{"formula": "NbNi2B2", "sg": "C2/m", "case": "spin-orbit: if heavy", "xc": "DFT (r2SCAN)", "ρ_ph(300 K) along the best-conducting direction (r2SCAN, SOC-corrected where applicable) [uOhm cm]": 23.23, "maximum-to-minimum directional resistivity ratio from r2SCAN with any spin-orbit coupling correction": 2.08, "r2SCAN Ziman electron-phonon resistivity at 77 K, SOC-corrected where applicable [uOhm cm]": 3.22, "temperature coefficient of the phonon-limited resistivity at room temperature [% per K]": 0.421, "Drude relaxation time at room temperature (r2SCAN, with any spin-orbit correction) [fs]": 15.7, "plasma frequency (r2SCAN, with any SOC correction) [eV]": 3.17}
{"formula": "TaMn3Ni12", "sg": "P4/mmm", "xc": "DFT (r2SCAN)", "remark": "the magnetic order is undecided", "net magnetization [μ_B/atom]": 1.0}
{"formula": "Zr6N (21-31)", "sg": "P-31m", "xc": "DFT (r2SCAN)", "specific surface energy [J/m²]": 1.9}
{"formula": "Si2Se (100)", "sg": "Ama2", "xc": "DFT (r2SCAN)", "specific surface energy [J/m²]": 0.7}
{"formula": "Mn3FeRh2As3", "sg": "Amm2", "xc": "DFT (r2SCAN)", "average volume per atom [Å3/atom]": 15}
{"formula": "NdFe2P2", "sg": "I4/mmm", "xc": "r2SCAN+DMFT at 600 K with a fixed double counting", "remark": "with mostly assumed scattering", "κ_el (DMFT, PM phase, T = 600 K) [W/mK]": 25.8}
{"formula": "Zn4Se3S", "sg": "I-42m", "case": "temperature: 600, bands: hse06, doping: 19", "xc": "Boltzmann transport with scattering in proportion to the density of states (r2SCAN's bands fitted to HSE06's, with spin-orbit coupling)", "Seebeck coefficient at 600 K and an electron concentration of 10¹⁹ cm⁻³ (scattering rate proportional to the DOS) [uV/K]": -116, "p-type Seebeck coefficient S (10¹⁹ cm⁻³, 600 K, DOS-proportional scattering) [uV/K]": 343}
{"formula": "ScNi5", "sg": "P6/mmm", "xc": "DFT (r2SCAN)", "energy width of the hyperbolic regime [eV]": 0.00, "C*_ab": 3, "lightness in CIE L*a*b* colour space": 83, "redness (a*)": 0.00, "b* value": 3, "smallest principal plasma frequency ħω_p [eV]": 4.30}
{"formula": "Sc3AlN2", "sg": "P63/mmc", "case": "temperature: 300, mass of: Al, mass: 3.0", "xc": "Boltzmann equation in r2SCAN, with Al's mass set to 3", "remark": "without scattering by electrons; metallic, and in good metals electrons carry most of the heat; the lattice part leaves out scattering by electrons, so may be too high", "b-direction κ_ph at room temperature from the Peierls–Boltzmann equation at the r²SCAN level, with one element assigned a different atomic mass [W/mK]": 20.49, "κ_L along c at room temperature (r2SCAN BTE, mass of one atomic species changed) [W/mK]": 10.20}
{"formula": "Bi2O2Se", "sg": "I4/mmm", "xc": "r2SCAN with independent particles and HSE06's gap", "polarization-dependent absorption edge shift [eV]": 0.21, "electronic contribution to the relative permittivity at the independent-particle level": 10.11, "theoretical maximum solar cell efficiency for a film 500 nm thick [%]": 7.7, "absorption coefficient at 589 nm [per μm]": 0.00, "experiment": "electronic permittivity 13.3 (single crystal, in the basal plane, infrared reflectivity fit)"}
{"formula": "La2InTe", "sg": "P4/mmm", "xc": "hybrid DFT (HSE06)", "calculated energy band gap [eV]": 0.0}
{"formula": "Cu4MnTe4", "sg": "C2/m", "case": "wavelength: 633, thickness: 10", "xc": "r2SCAN, for the best-conducting or the mean polarisation", "remark": "above a zero of ε1 at 1.58 eV that is too damped to count", "energy ħω_pl of the lowest plasma resonance (highest-conductivity or mean polarisation) [eV]": 15.68}
{"formula": "orthorhombic perovskite LuCoO3 (121)", "case": "no spin", "xc": "DFT (r2SCAN)", "specific surface energy [J/m²]": 1.8}
{"formula": "Te2Se", "sg": "P63mc", "xc": "r2SCAN with independent particles and HSE06's gap, at long wavelengths", "long-wavelength birefringence in the independent-particle approximation": 0.129, "zero-frequency IPA refractive index n(0)": 6.16}
{"formula": "AlSiO3", "sg": "P-31m", "xc": "hybrid DFT (HSE06)", "calculated smallest direct gap [eV]": 7.25}
{"formula": "MgNiMn3O8", "sg": "R-3m", "xc": "r2SCAN+U", "B_0 [GPa]": 118}
{"formula": "Cd2ZnTe3", "sg": "Cc", "xc": "DFT (r2SCAN)", "electronic part of the relative permittivity at the r²SCAN level": 7.65}
{"formula": "Er5BS4", "sg": "I4/m", "xc": "linear response in r2SCAN", "λ": 0.32}
{"formula": "ZnS", "sg": "R3m", "xc": "B3LYP", "static dielectric constant κ": 9, "experiment": "ZnS (ZnS type): static permittivity 8.3"}
{"formula": "Ga4Bi3As", "sg": "P-43m", "xc": "Boltzmann equation in r2SCAN+rVV10", "remark": "without scattering by electrons; metallic, and in good metals electrons carry most of the heat; the lattice part leaves out scattering by electrons, so may be too high", "κ_ph anisotropy ratio (max/min, 300 K, r2SCAN-BTE)": 1.00, "minimum over directions of the lattice thermal conductivity κ_l at room temperature from r2SCAN Boltzmann transport [W/mK]": 9.40, "orientation-averaged phonon thermal conductivity at room temperature from r²SCAN Boltzmann transport calculations [W/mK]": 9.40}
{"formula": "Cs2AgBiCl6 double perovskite (111)", "xc": "r2SCAN+rVV10", "ionization potential [eV]": 5.5, "experiment": "Cs2AgBiCl6 (Fm-3m): ionisation energy 6 eV (film, UPS)"}
{"formula": "SrSiN2", "sg": "P21/c", "xc": "hybrid DFT (HSE06)", "calculated energy band gap [eV]": 4.1, "experiment": "band gap 4.2 eV (powder, diffuse reflectance)"}
{"formula": "MgZn4S5", "sg": "P3m1", "xc": "phonons at Γ and the response to a field (r2SCAN+rVV10)", "zero-frequency dielectric constant ε(0) given to AMSET": 7.9, "effective polar phonon frequency in energy units [meV]": 44}
{"formula": "Th5Sn4", "sg": "P63/mcm", "xc": "r2SCAN+rVV10", "average volume per atom [Å3/atom]": 30, "experiment": "volume 28.83 Å³/atom (diffraction)"}